At the r²SCAN+D3(BJ)-ATM level, a (001) slab of stishovite (SiO2) (8.1 Å thick layer) shows an ionization potential of 7.10 eV. Experiment gives SiO2 (amorphous) an ionisation energy of 9.4 eV.
According to r²SCAN, a free-standing 2D crystal of 3R-WS2 (1 ML) has an ionization potential of 5.90 eV. Measurements on WS2 (R3m) find an ionisation energy of 5.74 eV (film, 1 layer).
According to PBEsol, a β-Si3N4(0001) slab (P6_3/m) (7.3 Å thick layer) has an ionization potential of 5.81 eV.
At the PBEsol level, a B2NAs(010) slab (Cm) (8.4 Å thick layer) shows an ionization potential of 5.13 eV.
According to PBE0@PBE, a CdZn2Se3(010) slab (Imm2) (12.5 Å thick layer) has an ionization potential of 6.75 eV.
According to HSE06@PBE, a free-standing 2D crystal of MoSeTe (P-3m1) (2 monolayers) has an ionization potential of 4.27 eV.
According to PBEsol, a LiCaAlF6(11-20) slab (P312) (10.0 Å thick layer) has an ionization potential of 8.52 eV.
According to LDA, a CsSbF6(11-20) slab (R-3) (11.3 Å thick layer) has an ionization potential of 9.85 eV.
According to r²SCAN+rVV10, a ferroelectric LiNbO3(11-20) slab (5.1 Å thick layer) has an ionization potential of 6.61 eV.
At the HSE06@PBE level, a sheet of Mg2Cd2I5Cl3 shows an ionization potential of 6.65 eV.
According to HSE06+D3(BJ)-ATM, the (110) surface of chalcopyrite AgGaS2 (I-42d) (8.2 Å film) has an ionization potential of 6.69 eV.
According to HSE06@PBE, a (100) slab of CsCNS (with a thickness of about 8 Å) has an ionization potential of 6.16 eV.
At the PBE level, a LiSbTe2(10-10) slab (P-3m1) (14.8 Å thick layer) shows an ionization potential of 4.91 eV.
At the r²SCAN level, the (10-10) surface of LiCaP (P-62m) (6.0 Å film) shows an ionization potential of 3.12 eV.
According to PBEsol, a (110) slab of Na2Se (thickness ~10 Å, Li replacing the outermost Na atoms) has an ionization potential of 5.27 eV.
At the PBEsol level, a LaCuOSe(100) slab (P4/nmm) (8.1 Å thick layer) shows an ionization potential of 3.67 eV.
According to PBE0@PBE, a free-standing 2D crystal of AlGaCl6 (C2) (1 ML) has an ionization potential of 9.28 eV.
According to PBEsol, a (11-20) slab of Sr2NF (roughly 8 Å in thickness, a {110} face of the cubic parent, outermost fluorine substituted with chlorine) has an ionization potential of 2.55 eV.
At the PBE level, a free-standing 2D crystal of HfSe2 (P6_3/mmc) (3 monolayers) shows an ionization potential of 5.88 eV.
At the PBE+D3 level, a free-standing 2D crystal of In2Ga2SSe3 (Cm) (2 monolayers) (remark: doubtful) shows an ionization potential of 5.92 eV.
At the PBE level, a Na2TeO3(100) slab (Pma2) (15.9 Å thick layer) shows an ionization potential of 4.16 eV.
According to HSE06@PBE, the (10-10) surface of K2GeF6 (P-3m1) (4.9 Å film) has an ionization potential of 8.95 eV.
At the r²SCAN level, a LiBGeO4(100) slab (I-4) (4.5 Å thick layer) shows an ionization potential of 7.47 eV.
According to r²SCAN, an In3GaAs2Sb2(010) slab (Cm) (6.6 Å thick layer) has an ionization potential of 4.97 eV.